DFT results

According to PET-OMAD-S (machine-learned potential), Ga_Sn in orthorhombic Hf2SnGeO8 in Cmm2 (on 1 of 4 sublattice sites) has a substitutional energy of 0.70 eV.
At the HSE06 hybrid DFT level, neutral K_i in monoclinic KCr5S8 in C2/m (supercell of 28 atoms) (remark: not the ground state) shows a calculated max. energy gap near E_F of 1.465 eV, a calculated energy separation between the highest filled and lowest empty states of 0.000 eV, a cell spin magnetic moment of 31 μB and a maximum spin magnetic moment on a single atom of 3.169 μB.
According to WC, the (110) surface of TiMnRhCo in F-43m (8.4 Å film) has a calculated VBM–CBM gap of 0.00 eV.
At the HSE06 hybrid DFT level, the (11-20) facet of hexagonal BaSrAu4 in P6/mmm (film thickness 9.5 Å) (remark: doubtful: it includes the strain energy of another functional's geometry) shows a surface formation energy of 0.68 J m⁻².
According to HSE06 hybrid DFT, a (001) film of CrAl2 (about 12 Å thick, with Ga for the outermost Al) has a N(E) within ~0.2 eV of E_F of 0.345 states/eV per atom, a degree of spin polarisation around E_F of -25.11 % and a maximum spin magnetic moment on a single atom of 3.724 μB.
At the DFT (PBEsol) level, Hf_Nb (site 2 of 4) in trigonal Nb4MoCN4 in P3m1 (on 1 of 16 sublattice sites) shows a substitutional energy of -0.25 eV.
At the HSE06 hybrid DFT level, the (100) facet of tetragonal YIrPtSi2 in P4/nmm (film thickness 6.1 Å) (remark: doubtful: it includes the strain energy of another functional's geometry) shows a surface formation energy of 1.98 J m⁻².
According to HSE06 hybrid DFT, a (11-20) film of RhCo3Pt (ca. 8 Å thick, outermost rhodium exchanged for nickel) has a N(E) within ~0.2 eV of E_F of 0.278 states/eV per atom, a degree of spin polarisation around E_F of 0.48 % and a maximum spin magnetic moment on a single atom of 2.325 μB.
At the r2SCAN+rVV10 level, neutral V_O (site 2 of 8) in monoclinic Mg2Cd3Zn3O8 in Pm (supercell size: 32 atoms, reference: pure elements) shows an E_f of 3.66 eV.
At the DFT (PBEsol) level, monoclinic MgCd4Se2Te3 in Cm shows a bulk modulus B of 44 GPa.
At the HSE06 hybrid DFT level, Bi_Ca in scheelite calcium tungsten oxide (x_Bi = 12.5%) shows a calculated max. energy gap near E_F of 4.432 eV, a calculated energy separation between the highest filled and lowest empty states of 0.000 eV, a cell spin magnetic moment of 1 μB and a maximum spin magnetic moment on a single atom of 0.180 μB.
According to PET-OMat-S (machine-learned potential), neutral V_Zn (next to 3 Zn) in orthorhombic Y2PtZn3 in Pmm2 (supercell size: 24 atoms, reference: pure elements) has an E_f of 1.32 eV.
In experiments on Ti3GaO (Cmcm), the band gap is 0 eV (metallic, no gap). At the PBEsol+DMFT level, orthorhombic Ti3GaO in Cmcm shows a calculated VBM–CBM gap of 0.00 eV.
At the HISS level, P_S (site 1 of 2) in monoclinic Pt2SSe2Te in Cm (on 1 of 6 sublattice sites) shows a N(E) within ~0.4 eV of E_F of 0.089 states/eV per atom.
At the HSE06 hybrid DFT level, tetragonal Ca2ZrPt3Ge4 in P-4m2 shows a N(E) within ~0.4 eV of E_F of 0.353 states/eV per atom, a G_H of 35.22 GPa, a Young's modulus E in the Hill approximation of 95.46 GPa, a c11 of 145.9 GPa, a c12 of 76.56 GPa and a c13 of 97.09 GPa.
According to HSE06 hybrid DFT, Mn_Fe in tetragonal Fe2TlS2 in I4/mmm (on 1 of 10 sublattice sites) has a substitutional energy of 0.28 eV.